Computed values

Hg₂CdSeS₂ in Cmc2₁, no. 36
functional: HSE06
theoretical band gap: 0.80 eV

SbSiTe3 in R-3
functional: r²SCAN+rVV10
theoretical least direct gap: 0.72 eV
theoretical band gap with spin-orbit coupling: 0.50 eV
experiment: band gap 0.6 eV (powder, optical absorption edge)

LaPN₂ in C2/c, no. 15
functional: HSE06
theoretical least direct gap: 2.58 eV
theoretical band gap with spin-orbit coupling: 1.82 eV

CaLa4N4 in I4/m, (001) surface
functional: PBEsol
surface energy: 0.65 J/m²

L12 MgAg₃(110) in Pm3̄m, no. 221
functional: r2SCAN
work function: 4.08 eV

Cu3Au-type HfIr₃(211)
functional: r2SCAN
surface energy: 3.04 J/m²

TlLa₅Se₈ in I4̄, no. 82
functional: r²SCAN+rVV10
volume: 27.2 Å³ per atom

BaPdSi₃ in I4mm, no. 107
functional: r2SCAN
magnetic moment: 0.00 μB per atom

ordered V₅Ge₁.₅Si₁.₅(011) in Fmm2, no. 42
functional: r2SCAN
surface energy: 2.24 J/m²

ScInSn in Cmcm
functional: r2SCAN
bulk modulus: 68 GPa

Sc₃IrO in Cmcm, no. 63
functional: r²SCAN+rVV10
volume: 15.9 Å³ per atom

BaGeO3 in P212121
functional: r2SCAN
binding energy of a hydrogen-like donor: 79.8 meV
orbital radius of a hydrogen-like donor: 8.7 Å
static permittivity that screens a point charge: 11.1

Ti₂Rh₃Cu(101̄2) in P3̄m1, no. 164
functional: r2SCAN
surface energy: 2.40 J/m²

Ce₂Ni₄AlSi₃ in P4̄m2, no. 115
functional: r2SCAN
bulk modulus: 126 GPa

Ba₅As₂O₂ in Ima2, no. 46
functional: r²SCAN+rVV10
volume: 31.8 Å³ per atom

ordered Hg₀.₈Cd₀.₂Se in I4̄m2, no. 119
functional: HSE06+D3
formation energy: -0.36 eV per atom

In₅As₃Se₃ in P31m, no. 157
functional: r²SCAN, harmonic
lowest optical phonon at Γ (negative if imaginary) by r2SCAN: 41 cm⁻¹
highest phonon at Γ without the LO shift by r2SCAN: 230 cm⁻¹
lowest phonon among the waves that double the cell (negative if imaginary) by r2SCAN: 32 cm⁻¹
most imaginary phonon (negative, or 0 if there is none) by r2SCAN: 0 cm⁻¹
top of the phonon spectrum by r2SCAN: 238 cm⁻¹
mean phonon frequency by r2SCAN: 136 cm⁻¹

Tb(SeO₃)Cl(010) in Pnma, no. 62
functional: HSE06, as a correction to r²SCAN
remark: about 0.4 eV more on a face of like energy; 4f levels left out
electron affinity by HSE06: 2.21 eV
ionisation energy by HSE06: 8.36 eV

HfZr4O in C2/c, (71-1) surface
functional: r2SCAN
surface energy: 1.98 J/m²

RbTlO in C2/m, no. 12
functional: r²SCAN+rVV10
shear modulus: 14 GPa
Young's modulus: 36 GPa

ZrTiAs(101) in Pnma, no. 62
functional: r²SCAN+rVV10
surface energy: 2.06 J/m²

Pb₃ZrTi₂O₉ in Pmm2, no. 25
functional: r2SCAN
density: 7.75 g/cm³
energy above competing phases: 23 meV/atom
cohesive energy: 5.86 eV/atom

CaMgO₂ in Pnma, no. 62
functional: r2SCAN
bulk modulus: 127 GPa

C₄P₂F₁₂(011̄) in P1̄, no. 2
functional: r²SCAN+rVV10
surface energy: 0.10 J/m²

ordered Mg₀.₂Zn₀.₈Se in I4̄, no. 82
functional: a hybrid's calculation of manganese's light (HSE06 ΔSCF on r²SCAN+U's structure, scaled to measurement)
energy of Mn²⁺'s emission: 2.185 eV

In3Ge2Se6 in P312, no spin
functional: HSE06+D3
density: 5.21 g/cm³

SmTl₃ in Pm3̄m, no. 221
functional: r2SCAN
density: 11.72 g/cm³
energy above competing phases: -50 meV/atom
states at Fermi level: 0.47 per eV per atom

NaPt₄Ga₂(221) in P4₂/mnm, no. 136
functional: r2SCAN
surface energy: 1.27 J/m²

PbO in P4/nmm, no. 129
functional: r2SCAN
volume: 21.2 Å³ per atom
experiment: volume 19.65 Å³/atom (30 K, diffraction)

BiGeTe₃ in R3̄, no. 148
functional: HSE06
theoretical band gap: 0.60 eV

CaBeSi2N4 in I-4
functional: TASK
theoretical excess of the least direct gap over the band gap in TASK: 0.21 eV

Ti₃Pd₇(100) in C2/m, no. 12
functional: r2SCAN
surface energy: 1.85 J/m²